First-principles data

When a (0001) film of Rh2Ni3 (about 10 Å thick ({111} on the underlying cubic axes)) is calculated with HISS, the net magnetization is 0.9 μB per atom.
We ran r2SCAN on the (100) surface of AgCd2GaSe4 (space group I-42m) (15.0 Å film) and found that its E_vac − E_VBM is 6.1 eV.
We ran BEEF-vdW on orthorhombic VMo2WTe8 (space group #25) and found that its DOS near E_F (about ±0.4 eV) is 0.396 states/eV per atom, its spin polarisation of the electronic states near the Fermi level is -13.23 % and its highest spin magnetic moment among all atomic sites is 0.859 μB.
When a neutral molybdenum-on-niobium antisite defect (Mo_Nb) (site 4 of 5) in tetragonal MoNb14Ta (space group #123) (32-atom cell, from the pure elements) is calculated with HSE06 (remark: doubtful: it includes the strain energy of another functional's geometry), the formation energy E_f is -0.2 eV.
When Sr2Cu3NiAs4 (space group P-4m2) is calculated with HSE06, the DOS near E_F (about ±0.4 eV) is 0.318 states/eV per atom.
We ran PBEsol on a gadolinium atom occupying a vanadium lattice site (Gd_V) in tetragonal spinel V2ZnO4 (1 in 8) (remark: not the ground state) and found that its c-axis length is 8.360 Å, its average nearest-neighbor distance at the 6-coordinate dopant site is 2.239 Å and its relative change in mean atomic volume is 4.255 %.
We ran r2SCAN+SOC on NbMo6 (space group R-3) and found that its DOS near E_F (about ±0.4 eV) is 0.524 states/eV per atom.
When the (100) surface of BaPdAlSi2 (space group I-4m2) (4.3 Å film) is calculated with HSE06, the workfunction is 3.2 eV.
When tetragonal MoGeSi (1 0 0) (space group #129) (13.6 Å film) is calculated with optB88-vdW, the DOS near E_F (about ±0.2 eV) is 0.288 states/eV per atom.
We ran PBEsol on tetragonal Au2GdSi2 (1 0 0) (space group #139) (6.3 Å film) and found that its specific surface energy is 1.3 J/m^2.
We ran PBEsol on triclinic W3Li4Na2O12 (space group #2) and found that its G_H is 10.55 GPa, its polycrystalline Young's modulus (Hill) is 28.75 GPa, its maximum zone-centre phonon frequency ω_max of the modelled cell is 942.6 cm-1, its E_mix (ref. Li2WO4 and Na2WO4, both R-3) is 10.75 meV per atom, its ν (Hill average) is 0.363 and its longitudinal acoustic velocity (polycrystalline average) is 3.384 km s⁻¹.
When an iridium atom occupying a rhodium lattice site (Ir_Rh) (12-fold site) in monoclinic Ga4CuRh3 (space group #12) (1 in 12) is calculated with HSE12s, the DOS near E_F (about ±0.4 eV) is 0.201 states/eV per atom.
We ran PBEsol on YNi3Si2 (space group P6/mmm) and found that its V/N is 14 A^3/atom.
We ran HSE06 on monoclinic GaCuPt4 (1 0 0) (space group #12) (22.0 Å film) and found that its theoretical band-gap energy is 0.0 eV.
We ran r2SCAN on a (001) surface slab of RuLa5Te4 (about 10 Å thick (on the ordered crystal's own axes), with Fe for the outermost Ru) and found that its DOS near E_F (about ±0.2 eV) is 0.612 states/eV per atom.
We ran SCAN on rhombohedral SnPbTe2 (11-20) (space group #166) (6.7 Å film) (remark: doubtful: it includes the strain energy of another functional's geometry) and found that its specific surface energy is 0.5 J/m^2.
When orthorhombic HgCu2GeS2Se2 (space group #42) is calculated with PBEsol, the theoretical electronic gap between occupied and empty levels is 0.079 eV.
When an aluminum atom occupying a tin lattice site (Al_Sn) (next to 3 S and 3 Se) in trigonal ordered HfSnS2.5Se1.5 (space group #156) (1 in 6) is calculated with Hartree-Fock (remark: doubtful: the run may have ended in a false, metastable or unconverged electronic or spin state), the total spin magnetic moment of the cell is 0.000 μB and the highest spin magnetic moment among all atomic sites is 0.000 μB.
When the (110) surface of Ag3Cu7 (space group P4/mmm) (8.0 Å film) is calculated with r2SCAN, the DOS near E_F (about ±0.2 eV) is 0.307 states/eV per atom.
We ran vdW-DF-cx on tetragonal Sc2As (0 0 1) (space group #129) (14.8 Å film) and found that its workfunction is 2.8 eV.
We ran LDA on Sn substituting for Si in LaMn2BSi2 (space group P4/mmm) (1 in 8) and found that its DOS near E_F (about ±0.4 eV) is 0.634 states/eV per atom, its spin polarisation of the electronic states near the Fermi level is -17.49 %, its total spin magnetic moment of the cell is 6.503 μB and its highest spin magnetic moment among all atomic sites is 0.991 μB.
When a lanthanum atom occupying a calcium lattice site (La_Ca) in tetragonal Ca2TeF2 (space group #139) (1 in 10) is calculated with HSE06, the theoretical largest E_g near the Fermi energy is 1.749 eV, the theoretical electronic gap between occupied and empty levels is 0.834 eV, the total spin magnetic moment of the cell is 1 μB and the highest spin magnetic moment among all atomic sites is 0.213 μB.
When orthorhombic AgBaSi (space group #71) is calculated with HSE06 (remark: doubtful: it includes the strain energy of another functional's geometry), the E_f is -0.3 eV per atom.
We ran PBEsol on the (111) surface of Co3Ni (space group Pm-3m) (8.0 Å film) and found that its theoretical band-gap energy is 0.0 eV.
We ran r2SCAN on MnMoP2 (space group P63/mmc) (remark: doubtful; without LO-TO splitting) and found that its highest optical phonon frequency at Γ is 382 cm-1.
We ran HSE06 on monoclinic LaCsTe2 (space group #12) and found that its V/N is 44 A^3/atom.
When a neutral uranium vacancy defect (Vac_U) in orthorhombic MnUO4 (space group #74) (24-atom cell) is calculated with r2SCAN, the total spin magnetic moment of the cell is 14 μB and the highest spin magnetic moment among all atomic sites is 3.647 μB.
When the (010) surface of Ga4N2PAs (space group Cm) (8.8 Å film) is calculated with HSE06, the theoretical smallest valence-to-conduction band gap at the same k-point is 1.001 eV.
We ran HSE06 on orthorhombic Mo3VNb (0 0 1) (space group #63) (8.8 Å film) (remark: doubtful: it includes the strain energy of another functional's geometry) and found that its specific surface energy is 2.9 J/m^2.
When rhombohedral NiBiF6 (space group #148) is calculated with PBEsol, the DOS near E_F (about ±0.4 eV) is 0.344 states/eV per atom and the highest spin magnetic moment among all atomic sites is 0.888 μB.
We ran r2SCAN+SOC on a neutral scandium vacancy defect (Vac_Sc) (site 5 of 5) in tetragonal ordered Sc3Ga0.25Al0.75 (space group #123) (32-atom cell) and found that its DOS near E_F (about ±0.4 eV) is 1.236 states/eV per atom.
When a rhodium atom occupying a copper lattice site (Rh_Cu) in hexagonal beta-CuCNS (5.56% Rh) is calculated with DD-r2SCANH (remark: doubtful), the theoretical largest E_g near the Fermi energy is 2.550 eV. In experiments on undoped CuCNS (P63mc), the band gap is 3.6 eV.